hexagonal In9Co2K (P6/mmm, hexagonal), point defect Ni(Co), sublattice concentration 1/4 by LAK (remark: doubtful) => density of states within about 0.4 eV of the Fermi level 0.292 states/eV per atom
Ni (Fm-3m) by GGA-PBEsol => density of states within about 0.4 eV of the Fermi level 1.470 states/eV per atom, spin polarisation near the Fermi level -70.64 %, largest spin moment on one atom 0.701 μB [measured: ordered moment = 0.62 μB (for Ni, neutron scattering)]
hexagonal TaN (P63/mmc, hexagonal), point defect P(N), sublattice concentration 1/18 by GGA-PBE => density of states within about 0.4 eV of the Fermi level 0.185 states/eV per atom
rhombohedral Mo3WZrHf (R3m, rhombohedral), neutral point defect Va(Mo), 24-atom simulation cell by r²SCAN => density of states within about 0.4 eV of the Fermi level 0.718 states/eV per atom
monoclinic PdPt3GeSi3 (Pm, monoclinic), point defect Al(Si) (next to 2 Pd, 4 Pt and 2 Si), 16.7% Al-doped by GGA-PBE => density of states within about 0.4 eV of the Fermi level 0.251 states/eV per atom
CdHgIr2O6 (Amm2) by r²SCAN (remark: doubtful) => density of states within about 0.4 eV of the Fermi level 0.542 states/eV per atom
tetragonal Co2RuTa (P4/mmm, tetragonal), neutral point defect Ru(Ta), 32-atom simulation cell by GGA-PBEsol => density of states within about 0.4 eV of the Fermi level 1.087 states/eV per atom
Si3C2Ge (P21) by GGA-PBEsol => density of states within about 0.4 eV of the Fermi level 0.177 states/eV per atom
B2 ScAg (Pm-3m) by r²SCAN => density of states within about 0.4 eV of the Fermi level 0.836 states/eV per atom
orthorhombic TiWGe2 (Pmm2, orthorhombic) by LAK => density of states within about 0.4 eV of the Fermi level 0.404 states/eV per atom
orthorhombic Pt4GeSi3 (Pmc21, orthorhombic) by r²SCAN => density of states within about 0.4 eV of the Fermi level 0.244 states/eV per atom
rutile CrO2 (P42/mnm, tetragonal), point defect Ga(Cr), sublattice concentration 1/8 by GGA-PBEsol => density of states within about 0.4 eV of the Fermi level 0.368 states/eV per atom, spin polarisation near the Fermi level 97.92 %, net spin moment of the cell 13 μB, largest spin moment on one atom 2.021 μB
HgBa2Ca2Cu3O8 (P4/mmm), neutral Cu vacancy (site 2 of 2), 32-atom cell by GGA-PBE (remark: doubtful) => density of states within about 0.4 eV of the Fermi level 0.266 states/eV per atom
hexagonal WNbSe4 (P-6m2, hexagonal), neutral point defect Va(Nb), 24-atom simulation cell by WC => density of states within about 0.4 eV of the Fermi level 0.295 states/eV per atom
HgGeN2 (P3m1) by MS2 => density of states within about 0.4 eV of the Fermi level 0.143 states/eV per atom
tetragonal TaHfBa2O6 (P4/mmm, tetragonal), point defect N(O) (next to 2 Ta), 8.33% N-doped by GGA-PBE => density of states within about 0.4 eV of the Fermi level 0.133 states/eV per atom
cubic Co4NbTi (F-43m, cubic) by GGA-PBEsol => density of states within about 0.4 eV of the Fermi level 1.448 states/eV per atom
trigonal MoW2TaN4 (P3m1, trigonal) by DFT-LDA => density of states within about 0.4 eV of the Fermi level 0.352 states/eV per atom
Ti3Hf2C2N3 (Cm) by GGA-PBEsol => density of states within about 0.4 eV of the Fermi level 0.303 states/eV per atom
orthorhombic PdGe by GGA-PBEsol => density of states within about 0.4 eV of the Fermi level 0.288 states/eV per atom
hexagonal VMoS4 (P-6m2, hexagonal) by GGA-PBE => density of states within about 0.4 eV of the Fermi level 0.271 states/eV per atom, spin polarisation near the Fermi level -21.97 %, largest spin moment on one atom 0.912 μB
rhombohedral Co9WTa2 (R-3m, rhombohedral) by GGA-PBEsol => density of states within about 0.4 eV of the Fermi level 0.929 states/eV per atom
trigonal Bi2Se (P-3m1, trigonal), point defect Fe(Bi) (site 3 of 4), 12.5% Fe-doped by vdW-DF => density of states within about 0.4 eV of the Fermi level 0.628 states/eV per atom, spin polarisation near the Fermi level -25.39 %, net spin moment of the cell 2.521 μB, largest spin moment on one atom 2.516 μB
rhombohedral Sn2CoMnO6 (R3, rhombohedral) by GGA-PBEsol (remark: not the ground state; doubtful: the average over energy may be far from the value at the Fermi level itself, and can even change the other way) => density of states within about 0.4 eV of the Fermi level 0.382 states/eV per atom, spin polarisation near the Fermi level -35.41 %
SnGe (P-3m1), neutral Ge vacancy (next to 1 Ge and 3 Sn), 32-atom cell by GGA-PBEsol => density of states within about 0.4 eV of the Fermi level 0.231 states/eV per atom
hexagonal MoTaCN (P-6m2, hexagonal), point defect B(C), 25% B-doped by WC => density of states within about 0.4 eV of the Fermi level 0.532 states/eV per atom
V4GeS8 (I-4m2), neutral S vacancy (4-fold site), 26-atom cell by GGA-PBE => density of states within about 0.4 eV of the Fermi level 0.494 states/eV per atom, spin polarisation near the Fermi level 6.05 %, net spin moment of the cell 3.858 μB, largest spin moment on one atom 1.122 μB
hexagonal ZrCl3 (P63/mcm, hexagonal), point defect Ti(Zr), 16.7% Ti-doped by PBE+D3(BJ) (remark: doubtful) => density of states within about 0.4 eV of the Fermi level 0.270 states/eV per atom, net spin moment of the cell 0.572 μB, largest spin moment on one atom 0.511 μB
hexagonal Ti5Ge3 (P63/mcm, hexagonal), neutral point defect Va(Ge), 32-atom simulation cell by GGA-PBEsol => density of states within about 0.4 eV of the Fermi level 0.868 states/eV per atom
hcp Ca by DFT-LDA (remark: doubtful) => density of states within about 0.4 eV of the Fermi level 1.245 states/eV per atom
trigonal SnCdCu2O4 (P312, trigonal), neutral point defect Va(O) (4-fold site), 24-atom simulation cell by r²SCAN (remark: doubtful) => density of states within about 0.4 eV of the Fermi level 0.124 states/eV per atom
cubic SnCu4Mg (F-43m, cubic), neutral point defect H(i), 24-atom simulation cell by r²SCAN => density of states within about 0.4 eV of the Fermi level 0.141 states/eV per atom